Computed values

[r2SCAN+D3(BJ)] HfZrPtS₆ (P3m1), +1.5% biaxial strain parallel to (0001) (remark: without LO-TO splitting): highest zone-center phonon frequency = 349 cm⁻¹
[rev-vdW-DF2] orthorhombic indium monosulfide (Pnnm) (remark: without LO-TO splitting): highest zone-center phonon frequency = 312 cm⁻¹ [expt.: highest zone-centre phonon 317.6 cm⁻¹ (single crystal, 300 K, Raman scattering)]
[HISS+SOC] Hf₃CN₂ (P-3m1): density of states within about 0.2 eV of the Fermi level = 0.214 states/eV per atom
[r2SCAN] V₅Co (Cmmm) (remark: without LO-TO splitting): highest zone-center phonon frequency = 317 cm⁻¹
[r2SCAN] anticotunnite lithia, +1.6% [100] uniaxial strain: volume = 8 Å³ per atom [expt.: unstrained Li2O (Fm-3m): volume 8.19 Å³/atom (diffraction)]
[r2SCAN] In2TeS (Pmn21), -1% uniaxial strain along [001]: energy relative to the unstrained cell = 0.659 meV/atom, uniaxial stress, positive in tension = -0.683 GPa
[RPA@PBEsol] Ni₃Si₂ (R-3m) (remark: doubtful: it includes the strain energy of another functional's geometry): formation energy = -0.4 eV per atom [expt.: Ni3Si2 (Cmc21): formation enthalpy -232.3 kJ/mol (298 K)]
[M08-HX] Ba2AuSb (Fm-3m), +4.5% biaxial strain in the (001) plane: theoretical smallest direct gap = 3.077 eV
[MACE-MPA-0 (machine-learned potential)] K₃NaMoWO₈ (P3m1): highest zone-centre vibration of the computed cell = 885.6 cm⁻¹
[PBEsol] TaNb₂W₂Mo (Cmmm) (remark: without LO-TO splitting): highest zone-center phonon frequency = 242 cm⁻¹
[PBEsol+DMFT] ZrMo₃C₄ (I4/mmm): largest lasting moment of a d shell in the paramagnet = 0.130 μB, largest instantaneous moment of a d shell = 1.742 μB, mass enhancement of the quasiparticles = 1.102
[HSE06] BFO (R-3c): formation energy = -1.3 eV per atom
[r2SCAN+SOC] Ba₂CaZn (Cmm2): volume = 43 Å³ per atom
[HSE06] CsRb₂Ir₃S₆ (Cm), -1% biaxial strain parallel to (001) (remark: without LO-TO splitting): highest zone-center phonon frequency = 379 cm⁻¹
[HSE06] MgScCu3Ag (R3m): density of states within about 0.4 eV of the Fermi level = 0.415 states/eV per atom, shear modulus (Hill average) = 47.78 GPa, Young's modulus (Hill average) = 122.3 GPa, highest zone-centre vibration of the computed cell = 273.4 cm⁻¹, energy of mixing from MgScCu4 and MgScAg4 in the F-43m structure = 18.64 meV/atom, Poisson's ratio (Hill average) = 0.279
[r2SCAN] V₂CrS₆ (P-31m) (remark: doubtful: it includes the strain energy of another functional's geometry): energy of mixing from VS2 and CrS2 in the P-3m1 structure = 0.830 meV/atom
[AM05] L12 Co₃Pt: elastic constant C12 = 191.5 GPa, elastic constant C44 = 171.5 GPa, largest spin moment on one atom = 1.725 μB, Poisson's ratio (Hill average) = 0.286, longitudinal speed of sound in a polycrystal = 5.453 km/s, transverse speed of sound in a polycrystal = 2.985 km/s
[r2SCAN+rVV10] CrIrTe (Cmcm): volume = 20 Å³ per atom
[r2SCAN] Sr2Au (Pnnm): theoretical band gap = 0.0 eV
[PBEsol] PbSi₅C₆ (Pmm2) (remark: without LO-TO splitting): highest zone-center phonon frequency = 877 cm⁻¹
[PBEsol] Ca₆Se₃O₂ (C2/m), -0.5% biaxial strain parallel to (001): lowest optical phonon at the zone centre (negative if imaginary) = 76.64 cm⁻¹
[r2SCAN] B2 LiPd, +3% biaxial strain parallel to (111): volume = 13 Å³ per atom [expt.: unstrained LiPd (Pm-3m): volume 13.19 Å³/atom (diffraction)]
[HSE06] WMoPt₂ (Pmmm): transverse speed of sound in a polycrystal = 2.970 km/s, elastic Debye temperature = 399.2 K
[r2SCAN] strontium aluminum niobate (Fm-3m), -0.5% biaxial strain parallel to (110): energy relative to the unstrained cell = 0.726 meV/atom, mean in-plane stress, positive in tension = -1.987 GPa
[PET-OMat-S (machine-learned potential)] Nb₇Ge (Pm-3): formation energy = -0.1 eV per atom
[HSE06] Al₄As₃Bi (P-43m): theoretical band gap = 1.0 eV
[PBEsol] half-Heusler ZrPdGe: hole mass (harmonic mean over directions) = 0.522 m_e, shear modulus (Hill average) = 59.06 GPa, Young's modulus (Hill average) = 156.0 GPa, elastic constant C11 = 199.9 GPa, elastic constant C12 = 117.1 GPa
[PBEsol0] antiperovskite Mg₃NSb, pressurized to 4 GPa: volume = 15 Å³ per atom
[r2SCAN] Ca₄Ru (Pm-3m) (remark: without LO-TO splitting): highest zone-center phonon frequency = 201 cm⁻¹
[LDA] ScTiZr₆Cu₄ (I4mm): density of states within about 0.4 eV of the Fermi level = 0.757 states/eV per atom
[HSE06] SrAu₂O₄ (I4₁/a), using the BaAu₂O₄ cell parameters: theoretical band gap = 3.1 eV
[TPSS] YNi₆P₄ (P-6m2) (remark: doubtful: it includes the strain energy of another functional's geometry): formation energy = -0.7 eV per atom